First-principles data

With r²SCAN, we obtain for Al₂MoRh [P4/mmm] a compression modulus of 194 GPa.
In the lab, YPtSb (F-43m) at ambient pressure shows a volume of 23.05 Å³/atom (diffraction). With PET-OMAD-S (machine-learned potential), we obtain for YPtSb [F-43m] (at 2 GPa) a V/N of 22.8 A^3/atom.
Calculations on AgPt [P4/mmm] with GGA-PBE yield a stiffness matrix element C13 of 128.1 GPa, a stiffness matrix element C33 of 192.2 GPa, a stiffness matrix element C44 of 50.50 GPa, a ν (Hill average) of 0.379, a longitudinal wave velocity of the polycrystalline aggregate of 3.764 km s⁻¹ and a speed of sound (shear waves, polycrystal) of 1.661 km s⁻¹.
Calculations on B₃InP₄ [I4̄2m] with GFN1-xTB (tight binding) yield a V/N of 15.2 A^3/atom.
In experiments on Al2Cu (θ, I4/mcm), the density is 4.36 g/cm³. Calculations on Al₂Cu [Cmcm] with GGA-PBEsol yield a theoretical density of 4.554 g/cm3, an average nearest-neighbor distance of 2.668 Å, a unit-cell parameter a of 3.781 Å, a b of 11.62 Å, a unit cell dimension c of 3.900 Å and an average nearest-neighbor distance at the 12-coordinate Cu site of 2.718 Å.
In the lab, SeZn (zinc blende, F-43m) at ambient pressure shows a highest zone-centre phonon of 205 cm⁻¹ (powder, 300 K, Raman scattering). With GGA-PBEsol, we obtain for SeZn (external pressure of 1 GPa) (remark: without LO-TO splitting) a highest optical phonon frequency at Γ of 217 cm-1.
With GLLB-SC, we obtain for GaAl2N3 [I-4m2] an electron effective mass of 0.28 mₑ.
Measurements on KO3Ta (Pm-3m) find a shear modulus of 124 GPa, a Young's modulus of 316 GPa, a C11 of 393.6 GPa, a C12 of 102.7 GPa (cubic perovskite, single crystal, Brillouin scattering) and a C44 of 109 GPa (at room temperature). Calculations on cubic KO₃Ta with GGA-PBEsol yield an arithmetic mean of the Voigt and Reuss shear moduli of 129.0 GPa, a Hill-averaged Young's modulus of 319.6 GPa, a stiffness matrix element C11 of 455.7 GPa, a stiffness matrix element C12 of 78.10 GPa and a stiffness matrix element C44 of 99.50 GPa.
With GGA-PBEsol, we obtain for SiGe [P-3m1] a compression modulus of 81 GPa.
As measured, Nb3Os (Pm-3n) has a volume of 16.93 Å³/atom (diffraction). With SevenNet-0 (machine-learned potential), we obtain for Cr3Si-type Nb₃Os a V/N of 17.4 A^3/atom.
In experiments on CeO2 (Fm-3m), the smallest direct gap is 3.27 eV (cubic fluorite, powder, UV-vis absorption). With HSE06, we obtain for ceria (CeO₂) [Fm3̄m] a calculated direct gap E_g,dir of 3.652 eV.
In experiments on Ga3Sc (Pm-3m), the electron–phonon coupling constant is 0.45 (by McMillan's formula, inverted McMillan formula from Tc and the Debye temperature). Calculations on L12 Ga₃Sc [Pm3̄m] with r²SCAN (remark: doubtful) yield an electron-phonon coupling parameter of 0.582.
When unstrained CaS (Fm-3m) is measured, the band gap is 4.4 eV (indirect). With HSE06@PBE, we obtain for rock salt CaS [Fm3̄m] (biaxial ε_∥ = +1.6%, (001) plane) a calculated E_g of 3.55 eV.
Experimentally, AlCo (CsCl type, Pm-3m) at ambient pressure has a bulk modulus of 162 GPa. With GGA-PBE, we obtain for B2 AlCo (external pressure of 12 GPa) a compression modulus of 230 GPa.
When K (Im-3m) is measured, the C44 is 1.88 GPa (single crystal, 298 K, adiabatic) and the Poisson's ratio is 0.35 (bcc). Calculations on K [Im-3m] with LDA yield a stiffness matrix element C44 of 3.20 GPa and a ν (Hill average) of 0.357.
Measurements on AgCl (Fm-3m) find a band gap of 3.0 eV. Calculations on AgCl [P6₃mc] with GFN1-xTB (tight binding) yield a calculated E_g of 2.66 eV.
When unstrained PbSe (Fm-3m) is measured, the hole mass is 0.34 m_e (weighted average). Calculations on rock salt PbSe [Fm3̄m] (biaxial ε_∥ = +2.25%, (001) plane) with WC (remark: doubtful: the gap is so narrow that the bands may be inverted) yield a directional harmonic mean hole mass ⟨1/m_h*⟩⁻¹ of 0.100 mₑ.
With GGA-PBEsol, we obtain for α-AuTi a Θ_D (elastic) of 315.0 K.
Calculations on rock salt CaSe (biaxial ε_∥ = -1%, (001) plane) with GGA-PBEsol yield a V/N of 24.8 A^3/atom.
Calculations on MoNTi [P3m1] with PET-OMat-S (machine-learned potential) yield a stiffness matrix element C44 of 70.56 GPa, a ν (Hill average) of 0.300, a longitudinal wave velocity of the polycrystalline aggregate of 7.130 km s⁻¹, a speed of sound (shear waves, polycrystal) of 3.808 km s⁻¹ and a Θ_D (elastic) of 548.7 K.
As measured, C (diamond, Fd-3m) at ambient pressure has a highest zone-centre phonon of 1332 cm⁻¹ (single crystal, T2g, Raman). With GGA-PBE, we obtain for diamond (C) (external pressure of 12 GPa) (remark: without LO-TO splitting) a highest optical phonon frequency at Γ of 1328 cm-1.
Calculations on C₂SiZr [P3m1] with PET-OMAD-S (machine-learned potential) yield a lowest zone-centre optic mode frequency (negative when imaginary) of 152.9 cm-1.
Experimentally, Al3Sc (L12 ordered cubic, Pm-3m) at ambient pressure has a bulk modulus of 91.5 GPa (298 K). With GGA-PBEsol, we obtain for L12 Al₃Sc (external pressure of 15 GPa) a compression modulus of 148 GPa.
With GGA-PBEsol, we obtain for ordered AlP₀.₅As₀.₅ [P4̄m2] ((001) biaxial strain, ε_∥ = +2%, ε_⊥ = 0) a directional harmonic mean hole mass ⟨1/m_h*⟩⁻¹ of 0.266 mₑ, a strain energy of 9.159 meV per atom and a ⟨σ_∥⟩ (tension positive) of 3.283 GPa.